Simulation summary

Calculations on Os5B6 (P63/mmc) with r²SCAN yield a B0 of 366 GPa.
With r²SCAN, we obtain for the (101) surface of SrLaNiSn (Pnma) a r2SCAN molecular adsorption energy of N2 of -2.62 eV.
Calculations on ordered Sn0.5Ge0.5O2 (Pbcn, no. 60) (gap: HSE06, wavelength: 589, thickness: 500) with r²SCAN yield a calculated Kane parameter Ep for the transition across the lowest direct bandgap of 1.80 eV.
Calculations on Ta7MoN8 (P-62m) with r²SCAN yield a ρ of 13.55 g/cc, a ΔE vs. competing phases of 9 meV atom⁻¹, a cohesive energy of 7.48 eV per atom and a DOS(EF) of 0.18 per eV per atom.
Calculations on half-Heusler niobium iron antimonide with r²SCAN yield a ρ of 8.64 g/cc, a ΔE vs. competing phases of -19 meV atom⁻¹ and a cohesive energy of 4.80 eV per atom.
Calculations on Y3RhSb3 (P3m1, no. 156) with GGA-PBEsol yield a magnetization M of 0.00 μB per atom.
With r²SCAN, we obtain for Ta3CN2 (P-62m, no. 189) a formation energy from the elements of -1.00 eV per atom.
With r²SCAN, we obtain for NiCo3Te8 (P2/m) a B0 of 70 GPa.
With r²SCAN, we obtain for Nb14CoB30 (P6/mmm, no. 191) a B0 of 289 GPa.
With r2SCAN+D4, we obtain for BiGeSe2I (R3m, no. 160) a formation energy from the elements of -0.34 eV per atom.
Calculations on Sc3CrO6 (R-3) with HSE yield a calculated Eg^dir of 5.03 eV.
Calculations on Lu2MgHfN4 (I4/mmm, no. 139) with r²SCAN yield a hydrogenic donor ionization energy ED of 0.9 meV, a donor Bohr radius of 112.0 Å and a static relative permittivity εr screening a point charge of 71.8.
Calculations on scandium oxyiodide (P4/m, no. 83) with HSE yield a calculated Eg^dir of 3.63 eV and a ρ of 3.09 g/cc.
Calculations on Si2O3Cl2 (R-3, no. 148) with r2SCAN+rVV10 yield a formation energy from the elements of -2.46 eV per atom.
With r2SCAN+rVV10, we obtain for rock-salt quicklime (Fm-3m, no. 225) a formation energy from the elements of -3.28 eV per atom. Experimentally, it has a formation enthalpy of -635 kJ/mol (298 K, Kubaschewski thermochemical tables).
Calculations on Ni2In2O7 (Fd-3m, no. 227) with r²SCAN yield a shear modulus G of 122 GPa and an elastic modulus of 310 GPa.
With HSE, we obtain for Zn5In4Ga4S17 (I-4) a calculated band gap of 2.61 eV.
With r²SCAN, we obtain for ordered Mg0.5Cd0.5Te (Cmmm, no. 65) an electronic dielectric permittivity εel (r2SCAN meta-GGA) of 5.72.
Calculations on (NH4)8(ClO4)(IO4)7 (P1, no. 1) with HSE06+D3 yield a magnetization M of 0.00 μB per atom.
With r²SCAN, we obtain for BaSi2S5 (Fd-3m, no. 227) a ρ of 2.89 g/cc, a ΔE vs. competing phases of -25 meV atom⁻¹ and a cohesive energy of 4.55 eV per atom.
With r2SCAN+rVV10, we obtain for the (110) face of Sc2VO5 (Cmc2_1, no. 36) a surface energy of 0.99 J m-2.
Calculations on perovskite calcium stannate with r2SCAN (on a learned potential's structures, which DFT didn't relax again where its forces were small, with any size correction from that potential's own relaxations) yield a copper interstitial migration energy along the most favorable pathway of 0.53 eV.
With r²SCAN, we obtain for BiP5 (R3, no. 146) a magnetization M of 0.00 μB per atom.
Calculations on RbSrCl3 (Pnma) with r²SCAN yield a volume of 33.5 Å³ per atom.